Computed values

tantalum pentoxide (Pbam), Cuᵢ⁰ center, supercell of 28 atoms, under oxygen-rich conditions
functional: SevenNet-l3i5+D3(BJ) (machine-learned potential)
E_form: 1.6 eV

TiTaGe₂Si₂(110) (F222), 4.2 Å thin film
functional: DFT-LDA
calculated energy gap: 0.0 eV

PZT 50/50 (P4mm)
functional: PW91
E_f: -2.5 eV atom⁻¹

Zn₅CdS₂Se₄ (R3)
functional: Stillinger-Weber (force field)
elastic tensor component C44: 30.97 GPa
maximum zone-centre vibrational frequency of the computational cell: 432.5 cm^-1
energy of mixing ΔE_mix (reference states: Cd₃SSe₂ and Zn₃SSe₂, both in space group R3): 10.51 meV/atom
Poisson's ratio (Hill): 0.306
longitudinal wave speed cL in a polycrystal: 4.942 km s⁻¹
transverse wave speed cT in a polycrystalline solid: 2.611 km s⁻¹

NaAgSc2TeSe3 (Pmmm)
functional: DFT (PBEsol)
density of states within about 0.4 eV of the Fermi energy: 0.259 states/eV per atom

SnSiO₄ (Cmmm), Bi_Si center, biaxial ε∥ = +1.5% on (001) ≡ {001}_tet, doping level 1/4
functional: DFT (PBEsol)
calculated widest DOS gap near the Fermi level EF: 1.085 eV
calculated energy gap between occupied and unoccupied states: 0.000 eV

pyrite-type iridium oxide
functional: DFT (PBEsol)
E_f: -0.8 eV atom⁻¹
measured: IrO2 (P42/mnm): formation enthalpy = -58 kcal/mol, or -0.838 eV/atom (298 K)

SiGe (P2₁/m), Bi_Ge center (next to 3 Ge and 1 Si), biaxially strained by +2% in the (001) plane ({110} in cubic notation), substituted fraction 1/16
functional: DFT (PBEsol)
unit-cell parameter a: 5.644 Å
unit cell dimension b: 4.002 Å
unit-cell parameter c: 7.823 Å
mean distance between the dopant and its 4 nearest neighbours: 2.699 Å
change in average atomic volume: 0.645 %

CoCu(10-10) (P-3m1), 6.5 Å thin film
functional: RPBE
E_vac − EF: 4.4 eV

MnVO4 (Cmmm), neutral Mn vacancy, 24-atom cell
functional: DFT (PBEsol)
density of states within about 0.4 eV of the Fermi energy: 0.221 states/eV per atom
spin polarization around the Fermi energy: 59.58 %
total spin moment per cell: 8.999 Bohr magnetons
max. atomic spin moment ms: 2.330 Bohr magnetons

In₃Al₂GaN₆(010) (Cm), 10.0 Å thin film
functional: DFT (r2SCAN)
electron affinity: 4.2 eV

HfPt2SSe5 (Cm), sheet, 1 layer
functional: PBE+D3(BJ)
E_f: -0.6 eV atom⁻¹

InGaSeTe (R3m)
functional: PBE+D3
remark: without LO-TO splitting
highest-frequency Γ mode without LO–TO splitting: 262 cm^-1

cupric oxide(101) (P4₂/mmc), 10.1 Å thin film
functional: DFT (PBEsol)
average distance from each atom to its closest neighbor: 1.873 Å
film thickness (nucleus to nucleus): 8.601 Å
shortest interatomic distance: 1.823 Å

MnS (Fm-3m), (001) surface, 12.4 Å film
functional: DFT (PBEsol)
remark: not the ground state
density of states within about 0.2 eV of the Fermi energy: 0.610 states/eV per atom
spin polarization around the Fermi energy: -24.12 %
max. atomic spin moment ms: 3.970 Bohr magnetons

bcc iron (Im-3m)
functional: RPBE
density of states within about 0.2 eV of the Fermi energy: 0.936 states/eV per atom
avg. Fermi velocity vF: 4.070 10⁵ m/s
spin polarization around the Fermi energy: 46.92 %
max. atomic spin moment ms: 2.175 Bohr magnetons
measured: ordered moment = 2.2 μB (for Fe, neutron scattering)

4H-Ge (P63/mmc), (0001) surface, 20.0 Å film, hydrogen-capped
functional: DFT (PBE)
E_vac − EF: 4.3 eV

Mg3NiF8 (P2/m), O substituting for F (site 2 of 4), 12.5% O
functional: revPBE
total spin moment per cell: 3 Bohr magnetons
max. atomic spin moment ms: 1.724 Bohr magnetons

Mg4Se3Te (Cm), (010) surface, 6.5 Å film
functional: HSE06+D3(BJ)
electron affinity: 3.0 eV

titanium aluminide(11-20) (P-6m2), 8.5 Å thin film
functional: DFT (r2SCAN)
remark: doubtful: it includes the strain energy of another functional's geometry
surface energy: 1.6 J/m^2

Ir₂Co(100) (Immm), 4.0 Å thin film
functional: DFT (PBEsol)
average distance from each atom to its closest neighbor: 2.469 Å
film thickness (nucleus to nucleus): 2.470 Å
shortest interatomic distance: 2.375 Å

sodium molybdate (I4₁/amd), Mn_Na center, 1 out of 8
functional: DFT (r2SCAN)
unit-cell parameter a: 6.368 Å
unit-cell parameter c: 8.920 Å
mean distance between the dopant and its 6 nearest neighbours: 2.177 Å
change in average atomic volume: -2.545 %

Be5Fe2Al4 (C2/m), Li substituting for Be (site 3 of 3), 1 in 15
functional: DFT (PBE)
unit-cell parameter a: 7.586 Å
unit cell dimension b: 4.391 Å
unit-cell parameter c: 7.852 Å
mean distance between the dopant and its 6 nearest neighbours: 2.287 Å
change in average atomic volume: 1.263 %

β-tin telluride
functional: LAK
remark: doubtful: the k-points may have missed a band edge, or a crossing of bands
calculated energy gap between occupied and unoccupied states: 0.128 eV

In4TeSe2S (Cm), sheet, 1 layer
functional: r²SCAN+D3(BJ)
E_f: -0.6 eV atom⁻¹

CaAlAs (P3m1), V_Al⁰ center, 27-atom supercell, referenced to the pure elements
functional: DFT (PBEsol)
E_form: 0.3 eV

zinc silicon nitride(11-20) (R-3m), 7.1 Å thin film
functional: RPBE
remark: doubtful: it includes the strain energy of another functional's geometry
surface energy: 2.1 J/m^2

HfTiTaN₃(11-20) (P3m1), 4.6 Å thin film
functional: PET-OMAD-S (machine-learned potential)
surface energy: 2.7 J/m^2

CoAl2O4 (Fd-3m)
functional: hybrid DFT (HSE06)
remark: doubtful
calculated widest DOS gap near the Fermi level EF: 5.123 eV
measured: CoAl2O4 (Fd-3m): band gap = 3.9 eV (powder, nanostructure, diffuse reflectance)

Li₂BaMgAsPO₈ (P3)
functional: HSEsol
remark: doubtful: it includes the strain energy of another functional's geometry
energy of mixing ΔE_mix (reference states: Li₂BaMgP₂O₈ and Li₂BaMgAs₂O₈, both in space group P-3): 5.607 meV/atom

GaAlS₃ (Cc)
functional: DFT (PBEsol)
volume: 21 Å3/atom

WMoSe₄ (P-6m2), Ta_W center, 1 out of 4
functional: DFT-LDA
remark: doubtful
total spin moment per cell: 0.000 Bohr magnetons
max. atomic spin moment ms: 0.000 Bohr magnetons